r2SCANh gives Ni3Si (Pm-3m) a G (polycrystalline average) of 118 GPa, a Young's modulus (isotropic average) of 306 GPa, an orientation-averaged Poisson's ratio of 0.293, an elastic tensor component C11 of 357 GPa, an elastic tensor component C12 of 192 GPa and an elastic tensor component C13 of 192 GPa. As measured, it has a Young's modulus of 139.3 GPa.

vdW-DF3-opt2 predicts that downeyite (SeO₂) has an atomic volume of 14.6 A^3/atom. Measurements on it find a volume of 14.75 Å³/atom (286 K, diffraction).

r2SCAN0 predicts that BaTe₄O₉ (C2/c, no. 15) has a calculated electronic band gap of 5.44 eV.

B3LYP predicts that orthorhombic Ba₂SiO₄ (Pnma, no. 62) has a calculated electronic band gap of 6.64 eV.

PET-OMat (a learned potential that was trained on PBE), at its own relaxed structure and not DFT's gives ottemannite Sn₂S₃ an E_f of -0.40 eV/atom. As measured, it has a formation enthalpy of -263.59 kJ/mol (298 K).

RPBE gives C14 TiMn₂ a unit-cell parameter a of 4.769 angstrom and a unit-cell edge length c of 7.899 angstrom. Experiment gives it a = 4.826, c = 7.924 Å (MgZn2 type (C14)).

r2SCANh gives apatite Ca₅(PO₄)₃F a calculated smallest valence-to-conduction band separation at the same k-point of 7.37 eV.

HSE06 predicts that Ag₂CrO₄ (silver chromium oxide) (Pnma, no. 62) (on the r2SCAN structure) has a calculated smallest valence-to-conduction band separation at the same k-point of 2.55 eV.